Task: estimate the HSE result for NaLi2Zr3Rh3Sn3 in Imm2 (at 3 GPa).
Answer: mean atomic volume 16.6 Å^3/atom

Task: estimate the evGW0@r²SCAN result for chalcopyrite silver gallium diselenide (+2.4% uniaxial strain along [110]).
Answer: calculated min. direct gap 1.381 eV
Experiment gives unstrained AgGaSe2 (chalcopyrite, I-42d) a band gap of 1.8 eV (298 K).

Task: estimate the PBEsol+D3 result for face-centered cubic aluminium (-1.2% uniaxial strain along [111]).
Answer: N(E) within ~0.2 eV of EF 0.376 states/eV per atom, mean Fermi speed 14.88 10⁵ m/s, intraband plasma frequency ωp (isotropic average) 12.42 eV, Drude ħω_p (ab-plane component) 12.52 eV, Drude ħω_p (c-axis component) 12.22 eV and product of resistivity and electron mean free path, averaged over directions 5.014 10⁻¹⁶ Ω m²
Measurements on unstrained Al (Fm-3m) find a plasma energy of 14.76 eV (Drude parameter), a plasma energy of 14.8 eV and a product of resistivity and mean free path of 7.6 10⁻¹⁶ Ω m² (single crystal, by Fuchs' model, residual resistivity against thickness).

Q: What does PET-OMat-S (machine-learned potential) give for BaCa₂SeO₆ in R3̄ (-2% biaxial strain in the (0001) plane)?
A: The lowest zone-center optical phonon frequency (negative if imaginary) is 142.8 cm-1.

Q: What does GGA-PBEsol give for In₃Al₂GaP₅Bi in Cm?
A: The VRH shear modulus G is 32.28 GPa, the E_Hill is 83.24 GPa, the frequency of the highest optical mode at Γ in the computed cell is 426.6 cm-1, the mixing energy relative to In₃Al₃P₅Bi and In₃Ga₃P₅Bi in the Cm structure is 1.835 meV per atom, the Poisson's ratio (Hill) is 0.289 and the isotropic aggregate VP is 4.809 km s⁻¹.

Task: estimate the r²SCAN+SOC result for YAu2Ga2 in I4/mmm.
Answer: N(E) within ~0.2 eV of EF 0.441 states/eV per atom

Task: estimate the AM05 result for Na₂LiRhH₆ (sodium lithium rhodium hydride) in P3̄m1.
Answer: mean atomic volume 11.8 Å^3/atom

Task: estimate the PBEsol+D3(BJ) result for ZnCd₅S₄Te₂ in P1 (remark: doubtful: it includes the strain energy of another functional's geometry).
Answer: mixing energy relative to Zn₃S₂Te and Cd₃S₂Te in the Imm2 structure 6.031 meV per atom